Calculated properties

- MgCdZn3S5 (R3m, no. 160): LDA (remark: without LO-TO splitting) maximum zone-center phonon frequency (no LO-TO splitting) 403 1/cm
- CaGa2P2 (P63/mmc), (11-20) surface, 5.8 Å film: PBE surface energy 0.89 J m-2
- TaW2MoSe8 (Pmm2, no. 25), neutral native W interstitial, 24-site supercell: GFN1-xTB (tight binding) (remark: doubtful: the cells may differ in a second way, such as a distortion that only some of them made, so their differences needn't come from the stated change) electronic DOS in a window of about ±0.4 eV centered on the Fermi energy 0.352 states/eV per atom
- monoclinic InGaO3(100), thickness t = 19.1 Å: PBEsol EA 4.99 eV
- Bi2Te3 (R-3m, no. 166), two-dimensional crystal, 2 monolayers: AM05 ionization potential 4.91 eV; vs lab value: Bi2Te3 (R-3m): ionisation energy = 5.3 eV (photoemission threshold)
- rock salt RbCl (Fm-3m, no. 225): PBE calculated band-gap energy 4.99 eV; vs lab value: band gap = 8.2 eV (rocksalt, 80 K, direct, Γ15(3/2)-Γ1 interband threshold, optical absorption)
- WMoSi4 (Cmme), (110) surface, 7.9 Å film: PET-MAD-S 1.6 (machine-learned potential) surface energy 2.52 J m-2
- InGa2Al2P5 (R3m): vdW-DF2 (remark: doubtful: it includes the strain energy of another functional's geometry) enthalpy of formation -0.49 eV per atom
- MgO(110) (F-43m, no. 216), thickness t = 16.3 Å: HSE06+D3(BJ) ionization potential 6.66 eV; vs lab value: MgO (Fm-3m): ionisation energy = 9.1 eV (UPS)
- beta-TiBr3 (P63/mcm, no. 193), Sn dopant on a Ti site, substituted fraction x = 1/6: PBE+D3(BJ) electronic DOS in a window of about ±0.4 eV centered on the Fermi energy 0.460 states/eV per atom, total magnetization of the cell 0.052 μ_B, largest atomic spin magnetic moment 0.081 μ_B
- face-centered cubic Pd(110), thickness t = 12.5 Å: PBEsol electronic DOS in a window of about ±0.2 eV centered on the Fermi energy 2.340 states/eV per atom
- W2MoSi6 (C222, no. 21), neutral antisite W on the Si sublattice (next to 3 Mo, 5 Si and 2 W), 36-site supercell: r2SCAN average outward relaxation of the first-neighbor shell around the defect 0.024 Å, maximum displacement of a host atom from its unrelaxed position 0.069 Å
- AuCuSn2(010) (Imm2, no. 44), thickness t = 5.3 Å: PBEsol work function Φ 4.43 eV
- Ga5InN6 (P3m1): r2SCAN calculated max. energy gap near EF 1.187 eV, calculated E_LUMO − E_HOMO 1.187 eV
- HfZrO4 (Pban), In substituting for Hf, 1 in 4: mBJ total magnetization of the cell 1 μ_B, largest atomic spin magnetic moment 0.094 μ_B
- NbSi3C4 (P3m1, no. 156): LDA electronic DOS in a window of about ±0.4 eV centered on the Fermi energy 0.312 states/eV per atom
- CoAgSiGe (Pmc21, no. 26): PBE (remark: doubtful: it includes the strain energy of another functional's geometry) enthalpy of formation -0.05 eV per atom
- zinc blende CuCl(110), thickness t = 13.1 Å: PBE (remark: doubtful: the cells may differ in a second way, such as a distortion that only some of them made, so their differences needn't come from the stated change) ionization potential 4.52 eV
- InGaS2 (P-6m2), neutral H interstitial, 32-atom cell, from the pure elements: LDA (remark: doubtful: it includes the strain energy of another functional's geometry) E_form 1.05 eV
- Ge2Si5C (I-4, no. 82): PET-OMat-S (machine-learned potential) enthalpy of formation 0.10 eV per atom
- sapphire (Al2O3), (0001) face, thickness t = 6.6 Å: PBEsol EA 2.07 eV; vs lab value: Al2O3 (phase not stated): electron affinity = 1.92 eV
- pyrite-type PdSe2(100), thickness t = 12.4 Å: PBE work function Φ 4.86 eV; vs lab value: PdSe2 (puckered pentagonal layered, Pbca): work function = 4.88 eV (film, 20 layers, Kelvin probe force microscopy)
- Ta2Mo2O11 (R-3m, no. 166), two-dimensional crystal, 1 ML: PBE ionization potential 8.63 eV
- TiZrCN (R3m, no. 160), Hf dopant on a Zr site, substituted fraction x = 1/7: PBEsol substitution energy -0.22 eV
- alpha-cristobalite SiO2(001), thickness t = 8.8 Å: BKS (force field) surface energy 3.12 J m-2; vs lab value: SiO2 (amorphous): mean surface energy = 0.259 J/m² (296 K, surface in air, HF solution calorimetry)
- rhombohedral V2O3(0001), thickness t = 4.8 Å: PBE mean NN distance 1.835 Å, film thickness (nucleus to nucleus) 3.636 Å, shortest nearest-neighbor distance 1.799 Å
- Cd3SeTe2(010) (Imm2, no. 44), thickness t = 6.7 Å: PBEsol EA 3.94 eV
- dhcp Co(10-10), thickness t = 6.5 Å: r2SCAN electronic DOS in a window of about ±0.2 eV centered on the Fermi energy 0.941 states/eV per atom, spin polarization near the Fermi level -73.11 %, largest atomic spin magnetic moment 1.961 μ_B
- wurtzite CdS (P63mc), neutral Cd vacancy, 36-atom cell: PBEsol (remark: doubtful: the moment doesn't fit the electron count, so bands are partly filled on this k-mesh) total magnetization of the cell 1.111 μ_B, largest atomic spin magnetic moment 0.113 μ_B
- YGaAl2N4 (C2/m): PBEsol enthalpy of formation -1.07 eV per atom
- MgZn4S4Se (Cm, no. 8): HSE06@PBE calculated max. energy gap near EF 2.768 eV, calculated E_LUMO − E_HOMO 2.768 eV
- KNa4Cl5 (C2/m), neutral O interstitial, 30-atom cell: r2SCAN maximum displacement of a host atom from its unrelaxed position 0.477 Å